First-principles data

Compound  Symmetry  System  experiment  Functional  Cell volume per atom [A^3/atom]
PtNi3AuZn3 intermetallic  P-4m2  -0.8% biaxial strain in the (100) plane  -  PBE  13
HgZnSTe  Pmm2  -  -  r2SCAN  27
NiO2  R-3m  -1.2% biaxial strain in the (0001) plane  -  PBE+D3(BJ)  11
AgCuNiSn  Pmm2  -3% uniaxial strain along [001]  -  PET-OMat-S (machine-learned potential)  15
NaInS2  R-3m  -  volume 20.76 Å³/atom (diffraction)  PBEsol  21
Ca2NH  P-6m2  at 6 GPa  Ca2NH (Fd-3m) at ambient pressure: volume 16.28 Å³/atom (293 K, diffraction)  LDA  16
matlockite-type SrFCl  P4/nmm  -  volume 19.74 Å³/atom (diffraction)  r2SCAN  20
In2AlSb3 (indium aluminum antimonide)  P3m1  -  -  PBE  35
TiMoC  P3m1  -  -  PBE  13
WPF  P-6m2  at 1 GPa  -  PBE+D3(BJ)  14
GePbO2  P4mm  at 3 GPa  -  PBE  16
TaW3Ge2Si6  C2/m  -  -  PBE  14